Simulation summary

crystal & space group & case & method & remark & result & observed \\
\hline
Ca4NiMoO8 & Cmmm & - & PBE+U & - & largest single-site spin moment (m$_{max}$) 1.770 Bohr magnetons & - \\
monoclinic GaScY$_{2}$Ba$_{4}$Se$_{10}$ & Cm & - & PBEsol & - & directionally averaged hole effective mass (harmonic mean) 0.436 m₀ & - \\
GaAlSb2 & P-4m2 & - & PBE+D3 & - & directionally averaged hole effective mass (harmonic mean) 0.084 m₀ & - \\
PbTiO$_{2}$Te & P4/mmm & - & MACE-MPA-0 (machine-learned potential) & without LO-TO splitting & highest-frequency Γ mode without LO–TO splitting 315 cm^-1 & - \\
platinum disulfide & P$\bar{3}$m1 & +0.8% uniaxial strain along [1-100] & GFN1-xTB (tight binding) & - & energy relative to the unstrained structure -190.0 meV atom⁻¹; σ$_{uniaxial}$ (tensile > 0) -3.162 GPa & - \\
GeSc2Te4 & - & sheet & HSE06 & - & computed minimum direct energy gap 1.666 eV & - \\
HfZrTi$_{2}$N$_{2}$ & P2$_{1}$ & -3.6% biaxial strain in the (010) plane & r2SCAN & - & average DOS within approximately ±0.4 eV of the Fermi level 0.483 states/eV per atom & - \\
lithium iron phosphate & Pnma & -0.8% biaxial strain in the (100) plane & PBE & not the ground state & computed band gap 0.32 eV & - \\
PtSTe & - & nanosheet & PBEsol & doubtful & thickness d from the bottommost to the topmost atom 3.035 Å; lattice parameter a 3.562 Å & - \\
indium arsenide & Pmmn & on the lattice of InSb & PBE & - & average nearest-neighbour interatomic distance 3.073 Å; As-site bond length averaged over the 8 nearest neighbours 3.212 Å & - \\
CuInC$_{2}$O$_{6}$ & R$\bar{3}$ & +2.25% biaxial strain in the (0001) plane & HSE06 & - & computed minimum direct energy gap 2.096 eV & - \\
sarcopside-type Ni$_{3}$P$_{2}$O$_{8}$ & - & +3% uniaxial strain along [010] & PET-OMat-S (machine-learned potential) & - & energy relative to the unstrained structure 5.417 meV atom⁻¹; σ$_{uniaxial}$ (tensile > 0) 5.252 GPa & - \\
ThSbTe & P4/nmm & - & TPSS & doubtful: it includes the strain energy of another functional's geometry & formation energy -1.11 eV per atom & - \\
B2 ScRu & - & +3% biaxial strain in the (111) plane & r2SCAN & - & min. optical phonon freq. at Γ (imag. as negative) 196.4 cm^-1 & - \\
OsFe$_{3}$B$_{4}$ & Pm & +2% biaxial strain in the (001) plane & r2SCAN & - & average DOS within approximately ±0.2 eV of the Fermi level 0.532 states/eV per atom; spin polarization near E$_{F}$ -51.97 %; largest single-site spin moment (m$_{max}$) 2.341 Bohr magnetons & - \\
CoCu2Al & R-3m & - & PBEsol & - & average DOS within approximately ±0.2 eV of the Fermi level 0.643 states/eV per atom; Fermi-surface average of v$_{F}$ 3.633 10⁵ m/s; spin polarization near E$_{F}$ -47.83 %; largest single-site spin moment (m$_{max}$) 1.642 Bohr magnetons; ħω_p (directional average) 5.811 eV; ab-plane unscreened plasma frequency 5.970 eV & - \\
Mo$_{6}$AlGe & Pm$\bar{3}$ & - & PBE & - & computed band gap 0.00 eV & - \\
GaAlN2 & P3m1 & - & PBE0@PBE & - & computed minimum direct energy gap 4.732 eV & - \\
Sc$_{2}$PbZrO$_{6}$ & Pmn2$_{1}$ & +4.5% uniaxial strain along [100] & HSE06 & - & computed minimum direct energy gap 4.502 eV & - \\
In$_{5}$GaTe$_{2}$Se$_{4}$ & P3m1 & +3.6% biaxial strain in the (0001) plane, other dimensions held & LDA & doubtful: the gap is so narrow that the bands may be crossed or inverted & computed band gap 0.14 eV & - \\
TiGeO$_{4}$ & Cmmm & - & GW (G0W0 from PBEsol) & - & computed band gap 2.96 eV & - \\
ordered InSb$_{0.5}$As$_{0.5}$ & P$\bar{4}$m2 & - & SevenNet-0 (machine-learned potential) & - & polycrystalline shear modulus in the Voigt-Reuss-Hill approximation 13.12 GPa; E$_{VRH}$ 35.52 GPa; elastic stiffness coefficient c$_{11}$ 57.44 GPa; elastic stiffness coefficient c$_{12}$ 29.14 GPa; elastic stiffness coefficient c$_{13}$ 33.44 GPa; elastic stiffness coefficient c$_{33}$ 56.48 GPa & - \\
Ga$_{6}$P$_{5}$As & C222 & - & LDA & doubtful: it includes the strain energy of another functional's geometry & formation energy -0.37 eV per atom & - \\
ZnO & F-43m & - & MACE-MPA-0 (machine-learned potential) & - & polycrystalline shear modulus in the Voigt-Reuss-Hill approximation 41.39 GPa; E$_{VRH}$ 112.2 GPa; elastic stiffness coefficient c$_{11}$ 157.7 GPa; elastic stiffness coefficient c$_{12}$ 115.2 GPa; elastic stiffness coefficient c$_{44}$ 64.56 GPa & ZnO (P63mc): Young's modulus = 122 GPa (single crystal); ZnO (wurtzite, P63mc): shear modulus = 43 GPa (Voigt average from measured single-crystal stiffnesses) \\
NaAuTe & P6$_{3}$/mmc & - & PET-OMat-S (machine-learned potential) & - & formation energy -0.54 eV per atom & - \\
orthorhombic potassium niobate & - & +2% uniaxial strain along [100] & PET-OMAD-S+D3(BJ) (machine-learned potential) & - & energy relative to the unstrained structure 4.806 meV atom⁻¹; σ$_{uniaxial}$ (tensile > 0) 6.222 GPa & - \\
In$_{3}$Ga$_{2}$PAs$_{4}$ & Imm2 & +6.75% shear strain between [001] and [010] & HSE06 & - & computed minimum direct energy gap 0.382 eV & - \\
TaWSi$_{2}$C$_{4}$ & P3m1 & -1.6% biaxial strain in the (0001) plane & PBE & - & average DOS within approximately ±0.2 eV of the Fermi level 0.426 states/eV per atom; energy relative to the unstrained structure 8.103 meV atom⁻¹; average of the two in-plane principal stresses (tension taken as positive) -6.673 GPa & - \\
Na$_{3}$TaSe$_{4}$ & I$\bar{4}$3m & - & PBE & - & formation energy -0.97 eV per atom & - \\
In$_{2}$Al$_{2}$GaP$_{5}$ & C2 & - & GFN1-xTB (tight binding) & - & average volume per atom 23.3 A^3/atom & - \\
NiMn & P4/mmm & -0.75% uniaxial strain along [001] & MEAM (force field) & - & average volume per atom 11.7 A^3/atom & unstrained NiMn (P4/mmm): volume = 11.89 Å³/atom (diffraction) \\
HfPtSe$_{4}$ & C2/m & +2.4% biaxial strain in the (100) plane & PBE+D3(BJ) & - & average volume per atom 23.2 A^3/atom & - \\